DFT results

Compound	System	Functional	Result	experiment
silicon(IV) oxide	film with its surfaces parallel to the (100) planes, t ≈ 8 Å, outermost O atoms replaced with S	DFT (PBE)	mean distance to the nearest neighbour 1.829 Å; height between the outermost atoms 9.238 Å; distance from a replaced site to the nearest atom of the rest of the film 2.068 Å	-
L12-ordered Fe₃Pt	-	LDA (VWN)	density of states within about 0.2 eV of the Fermi level 1.215 states/eV per atom; mean Fermi velocity 3.040 10⁵ m/s; spin polarisation near the Fermi level -44.46 %; largest spin moment on one atom 2.650 μB	ordered moment 2.7 μB (for Fe)